Q: What does r2SCAN give for BaSrO2 (I41/amd)?
A: The density is 5.54 g/cm³, the energy above competing phases is 29 meV/atom and the cohesive energy is 5.22 eV/atom.

Q: What does r2SCAN give for NiY2BaO5 (0 1 0) (Immm, #71)?
A: The surface energy is 1.05 J/m².

Task: estimate the r2SCAN+rVV10 result for TcBi7Sb24Se48 (P1, #1).
Answer: calculated band gap 0.67 eV

Task: estimate the r2SCAN result for WTi2O6 (1 1 0) (P4_2/mnm, #136) (slab: large).
Answer: adsorption energy of NH3 by r2SCAN -1.17 eV

Task: estimate the r2SCAN result for Al6Fe6Sc (Immm, #71).
Answer: shear modulus 89 GPa and Young's modulus 217 GPa

Task: estimate the r2SCAN result for PuNi3-type Ir3Y (0001) (remark: on (0001), next to Ir and Y).
Answer: energy of H2's fragments side by side in r2SCAN -2.16 eV

Q: What does HSE06 give for BeHg3Te4 (P-43m, #215)?
A: The calculated band gap is 0.92 eV.

Q: What does r2SCAN+U+rVV10 give for Ga2Mn3O8 (C2/m, #12) (remark: the magnetic order is undecided)?
A: The net moment is 0.85 μB per atom.

As measured, CaGeO3 (I41/a) has a density of 4.44 g/cm³ (garnet).
Task: estimate the HSE06 result for calcium metagermanate garnet.
Answer: calculated least direct gap 4.69 eV, density 4.39 g/cm³ and energy above competing phases 12 meV/atom

Experiment gives ScFe6Ga6 (Immm) a volume of 13.99 Å³/atom (diffraction).
Task: estimate the r2SCAN result for ScFe6Ga6 (Immm).
Answer: volume 13.8 Å³ per atom

Q: What does HSE06, with a core hole give for wolframite-type ScTaO4 (P2/c) (element: O)?
A: The range of the O 1s binding energies over the sites in HSE06 is 0.04 eV.

Q: What does HSE06 give for SnTl2O3 (Pnma, #62)?
A: The calculated band gap is 1.83 eV.